DFT results

CaV2Se4 in Pnma was studied in optB88-vdW, where its computed energy gap equals 0.00 eV.
Cr6InSi in Pm-3 was studied in GGA-PBEsol, where its lowest optical-branch frequency at the BZ center (negative for an imaginary mode) equals 143.6 cm⁻¹.
Within r2SCAN+D3(BJ), Ga6As3P2Sb in Cm (+3% [001] uniaxial strain) is found to have an onset energy of strong light absorption (abs. coeff. 10/μm) of 1.540 eV, a R at 589 nm of 40.78 %, a real part of the complex refractive index at 193 nm of 1.184 and an extinction coefficient at 193 nm of 2.535.
BaMg2AsBi in Cm (ordered Cm structure with 61% unlike-atom pairs) was studied in r²SCAN, where its V/N equals 30.5 Å³/atom.
Within r²SCAN, W in P63/mmc is found to have a DOS within ~0.2 eV of E_F of 0.869 states/eV per atom, a mean carrier speed at the Fermi energy of 5.531 10⁵ m/s and a relative energy E_rel (reference: Pm-3n structure) of 463.2 meV atom⁻¹.
FeS6F2 in P-1 (AFM, alternating (100) planes) was studied in MS0, where its net magnetic moment μ equals 0.00 μ_B/atom.
Within SG4, Be2Zn5S5Se2 in R3m is found to have a computed minimum direct band gap of 1.872 eV.
sodium hexafluorostannate (Na2SnF6) in P-31m was studied in GGA-PBEsol, where its computed energy gap equals 5.12 eV.
Sr2Ag3GaSn4 in P-4m2 was studied in PET-MAD-S 1.6 (machine-learned potential), where its V/N equals 25.5 Å³/atom.
Within M06-SX, Hf2Ni4ZnAl in P-3m1 is found to have a computed energy gap of 0.00 eV.
Within sX-LDA, PbCdSe2 in Pmmn is found to have a V/N of 28.4 Å³/atom.
rutile WO2 in P42/mnm was studied in PET-MAD-S 1.6 (machine-learned potential), where its K_0 equals 276 GPa.
Ru4Fe2NiAl7 in C2/m was studied in GGA-PBEsol, where its DOS within ~0.4 eV of E_F equals 0.584 states/eV per atom, its spin polarization P close to the Fermi level equals -51.98 %, its G_Hill equals 104.0 GPa, its Young's modulus E in the Hill approximation equals 264.5 GPa, its maximum spin magnetic moment on a single atom equals 1.380 μB and its Poisson's ratio (Hill) equals 0.272.
Within GGA-PBEsol, In2Bi in Fm-3m (remark: doubtful: differences from other cells or methods may come from unequal k-meshes, smearings or other settings) is found to have a lowest optical-branch frequency at the BZ center (negative for an imaginary mode) of 79.81 cm⁻¹.
Within HSE06+SOC, NpBr3 in P63/m is found to have a computed energy gap of 2.79 eV.
low-cristobalite aluminum phosphate was studied in r²SCAN, where its V/N equals 14.7 Å³/atom. Experimentally, AlPO4 (P3221) has a volume of 12.88 Å³/atom (298 K, diffraction).